Q: What does BEEF-vdW give for hercynite (ferrous aluminate)?
A: The ΔEf is -2.4 eV per atom.
In the lab, it shows a formation enthalpy of -1966.5 kJ/mol, or -2.9116 eV/atom.

Task: estimate the hybrid DFT (HSE06) result for magnesium monoxide.
Answer: ΔEf -2.8 eV per atom
In the lab, it shows a formation enthalpy of -143.84 kcal/mol, or -3.1188 eV/atom (periclase).

Task: estimate the vdW-DF-cx result for Heusler-type trimanganese silicide.
Answer: spin magnetic moment of Mn 2.02 μ_B
In experiments on it, the ordered moment is 1.72 μB (single crystal, for Mn, single-crystal neutron diffraction).

Q: What does B3LYP give for monoclinic chromium tetraphosphide (space group No. 15)?
A: The volume per atom is 17 Å³/atom.

Q: What does HSE06 with spin-orbit coupling give for orthorhombic Cs₃Cu₂I₅ (space group No. 62) (geometry: r2SCAN-rVV10)?
A: The calculated minimum direct energy gap is 3.68 eV.
When it is measured, the band gap is 3.8 eV (single crystal).

Task: estimate the DFT (LDA) result for orthorhombic silicon monophosphide.
Answer: volume per atom 19 Å³/atom
When SiP (Cmc21) is measured, the volume is 20.64 Å³/atom (293 K, diffraction).

Q: What does r²SCAN+D3 give for Ni3Ti-type ZrPd₃?
A: The volume per atom is 16 Å³/atom.
Measurements on ZrPd3 (P63/mmc) find a volume of 15.74 Å³/atom (diffraction).

Task: estimate the r²SCAN0 result for rhombohedral perovskite cesium triiodogermanate (geometry: r2SCAN-rVV10).
Answer: calculated minimum direct energy gap 1.66 eV
As measured, it has a band gap of 1.63 eV.

Q: What does HSEsol give for CdCl2-type nickelous chloride?
A: The ΔEf is -1.2 eV per atom.
As measured, NiCl2 (R-3m) has a formation enthalpy of -305.3 kJ/mol (298 K).

Q: What does HSEsol give for trigonal Bi₄GeTe₇ (space group No. 164)?
A: The lattice parameter a is 4.318 Å and the c lattice constant is 24.167 Å.
Experimentally, Bi4GeTe7 (P-3m1) has a = 4.351 Å (trigonal).

Task: estimate the hybrid DFT (HSE06) result for spinel cobalt(II) chromite.
Answer: electronic contribution to the dielectric constant 4.69

Task: estimate the revPBE+D3 result for NaCrSi₂O₆ pyroxene.
Answer: volume per atom 11 Å³/atom
Measurements on NaCrSi2O6 (C2/c) find a volume of 10.47 Å³/atom (diffraction).

Q: What does MS2 give for C15 Laves phase CeIr₂?
A: The spin magnetic moment of Ce is 0.00 μ_B.

Q: What does HSEsol give for orthorhombic CsGdCdSe₃ (space group No. 63)?
A: The ΔEf is -1.5 eV per atom.

Task: estimate the DFT (PBE) result for GdFeO3 (space group Pnma).
Answer: maximum phonon frequency at Γ with the non-analytical term correction 542 cm-1

Task: estimate the BEEF-vdW result for SbAs (space group R3m).
Answer: ΔEf 0.0 eV per atom

Q: What does evGW0 give for Ga2Sn2S5 (space group Pna21) (on the r2SCAN structure)?
A: The calculated band gap is 2.8 eV.
As measured, Ga2Sn2S5 (orthorhombic) has a band gap of 2.14 eV.

Task: estimate the r²SCAN+rVV10 result for tetragonal pentatantalum trisilicide.
Answer: lattice parameter a 6.515 Å and c lattice constant 11.828 Å
Experimentally, Ta5Si3 (I4/mcm) has a = 9.88, c = 5.06 Å (β, W5Si3 type).

Task: estimate the G0W0@r²SCAN result for monoclinic Y₂Mo₄O₁₅ (space group No. 14) (r²SCAN-relaxed geometry).
Answer: calculated minimum direct energy gap 5.81 eV

Q: What does DFT (r2SCAN) give for cubic YGG (space group No. 230)?
A: The volume per atom is 12 Å³/atom.
In experiments on it, the volume is 11.55 Å³/atom (diffraction).

Q: What does r²SCAN+D3 give for orthorhombic CsSc(SeO₃)₂ (space group No. 62)?
A: The ΔEf is -1.9 eV per atom.

Task: estimate the r²SCAN+D3 result for cubic yttrium sesquioxide.
Answer: calculated band gap 4.7 eV
Experimentally, it has a band gap of 5.5 eV (bixbyite).

Task: estimate the r²SCAN0 result for Sr2AlNbO6 (space group Fm-3m).
Answer: electronic contribution to the dielectric constant 3.84

Q: What does vdW-DF-cx give for C14 Laves phase NbFe2 (space group P63/mmc)?
A: The spin magnetic moment of Nb is 0.10 μ_B and the spin magnetic moment of Fe is 1.04 μ_B.